Calculated properties

Compound & Symmetry & Functional & Atomic volume [Å^3/atom] & measured \\
\hline
SiC & Pa-3 & r²SCANh & 10 & SiC (R3m): volume = 10.34 Å³/atom (diffraction) \\
RhSi & Pnma & DFT (r2SCAN) & 14 & RhSi (P21/c): volume = 13.04 Å³/atom (diffraction) \\
Nb2MoSe & #133 & DFT (r2SCAN) & 17 & - \\
Cu4GeO4 & #88 & r²SCAN+U & 14 & - \\
Ca2AsI & R-3m & r²SCAN+rVV10 & 30 & volume = 31.10 Å³/atom (diffraction) \\
HgIn2Se4 & I-42m & r²SCAN+rVV10 & 28 & HgIn2Se4 (I-4): volume = 28.00 Å³/atom (diffraction) \\
Cs2Ag3 & Immm & DFT (PBEsol) & 32 & - \\
K2GeH2 & #2 & DFT (r2SCAN) & 30 & - \\
trigonal hafnium molybdate & #163 & r²SCAN+rVV10 & 15 & - \\
Na3GaV2O4 & #12 & DFT (r2SCAN) & 12 & - \\
TiVO2 & #166 & DFT (r2SCAN) & 10 & - \\
Re3H & #167 & DFT (r2SCAN) & 11 & - \\
BaZr2N3 & #164 & DFT (r2SCAN) & 15 & - \\
Lu2Sn2O7 & Fd-3m & hybrid DFT (HSE06) & 12 & - \\
Fe2Se3S & Pm & r²SCAN+rVV10 & 16 & - \\
Ag3HgPO4 & #1 & HSEsol & 14 & - \\
MnFeNi2B3 & Pnma & DFT (r2SCAN) & 9 & - \\
Y4CdMo3O16 & P2/c & DFT (r2SCAN) & 13 & - \\
Mg4NiO5 & R-3m & r²SCAN+U & 9 & - \\
CaB3O5(OH) & #33 & DFT (r2SCAN) & 9 & - \\
LiTiO2 & #70 & r²SCAN+U & 9 & - \\
Mg2AlO2(BO3) & P2/m & DFT (r2SCAN) & 9 & - \\
YZrFe4 & #216 & DFT (r2SCAN) & 16 & - \\
Au10Ga2Al33N35 & P3m1 & DFT (PBEsol) & 11 & - \\